{"compound": "orthorhombic germanium monosulfide", "system": "at the r2SCAN+rVV10 geometry", "method": "B3LYP", "calculated band gap [eV]": 2.2, "expt.": "band gap = 1.69 eV (orthorhombic layered, 80 K, optical absorption)"}
{"compound": "Ag8GeS6", "space_group": "Pna21", "method": "r2SCAN meta-GGA", "calculated least direct gap [eV]": 0.95, "expt.": "band gap = 1.39 eV (single crystal, photocurrent quantum yield spectra)"}